DFT results

compound  symmetry  case  theory  net moment [μB per atom]  measured
HfNi7  P-6m2  -  WC  0.13  -
MnGaGe  P4/nmm  (001)-plane biaxial strain: -1%  r2SCAN  0.77  unstrained MnGaGe (P4/nmm): net moment 0.553 μB/atom (at 4.2 K, from the saturation magnetisation)
Fe6Pt3PdNi2  P4/mmm  -  HSE06  1.83  -
ReAu3Cu  C2/c  cell parameters taken from MnAu3Cu  HSE06  0.52  -
Ir3Co4Rh  P4mm  1.5 GPa  r2SCAN  1.13  -
Cr3Zn3O8  R-3m  -  PBEsol  0.57  -
FeNi9Cu2  P4/mmm  -  PBEsol+SOC  0.61  -
MnFeGe  P63/mmc  at 6 GPa  PBEsol  0.88  -